When cesium aluminate [P2/m] is calculated with r2SCAN0, of the electrons alone, at long wavelengths, the Δn is 0.014 and the refractive index is 1.674.
We ran HSE06 on Y3CNS [P3m1] and found that its mean atomic volume is 17.4 Å³ per atom.
We ran r2SCAN+rVV10 on HgCd3Se4(001) [P-4m2] and found that its ionization potential (IP) is 6.10 eV.
When Ti10SiO22 [C2] is calculated with r2SCANh, the theoretical VBM–CBM gap is 3.45 eV.
When TcAlSi [P4/nmm] is calculated with r²SCAN, the E_f is -0.68 eV atom⁻¹.
When Na5Ge3 [P63/mcm] is calculated with r²SCAN, the theoretical VBM–CBM gap is 0.00 eV.
We ran HSE06 on ZnWN2 [P3m1] and found that its E_f is -0.32 eV atom⁻¹.
When SrZrN2 [R-3m] (temperature: 300, bands: hse06, doping: 19) is calculated with r2SCAN's bands fitted to HSE06's (with spin-orbit coupling), the bandgap of the input band structure (HSE06 with spin-orbit coupling, negative if the bands overlap) is 1.13 eV.
When LiTaFe2Si2(0001) [P-3m1] is calculated with r²SCAN, the surface energy per unit area is 0.73 J/m^2.
When potassium metavanadate [C2/c] is calculated with HSE06, the theoretical VBM–CBM gap is 4.85 eV. As measured, KVO3 (Pbcm) has a band gap of 3.1 eV (powder, 295 K, diffuse reflectance).
When Rh2S [Fm-3m] is calculated with r2SCAN, from the Fermi surface, the ⟨ħω_p⟩ is 3.25 eV.
When Ru4GaGe3 [R3] is calculated with r2SCAN+rVV10, the shear modulus of elasticity is 96 GPa and the Young's modulus is 249 GPa.
We ran r2SCAN+rVV10 on Er15Ga2Si14 [Pmma] (remark: 4f moments left out) and found that its total magnetic moment per atom is 0.00 Bohr magnetons per atom.
When magnesium thioaluminate [Fd-3m] (wavelength: 248, thickness: 2000, diameter: 50, bias: 3, gap: HSE06, bands: semilocal) is calculated with HSE06, without spin-orbit coupling, the theoretical absorber energy bandgap (E_g) in the photodiode is 3.50 eV.
When LaMgIO6 [P312] (temperature: 300) is calculated with r²SCAN, the lattice thermal conductivity κ_L in the c direction at 300 K from the phonon BTE with the r2SCAN functional is 6.22 W/(m K).
When LiMgPt6 [Fm-3m] is calculated with r²SCAN, the total magnetic moment per atom is 0.00 Bohr magnetons per atom.